DFT results

## Pb3Ta4O13 (R3m)
r2SCAN+rVV10 results
average volume per atom: 14.7 Å3/atom

## Rb3AuSe2 (Ibam, no. 72)
PBE results
average volume per atom: 41.8 Å3/atom

## BaMoF4 (I4/mcm)
r2SCAN+U results
average volume per atom: 18.2 Å3/atom

## ThGeO4 (I41/a)
HSE06 results
average volume per atom: 12.7 Å3/atom
experiment: ThGeO4 (I41/amd): volume 14.24 Å³/atom (diffraction)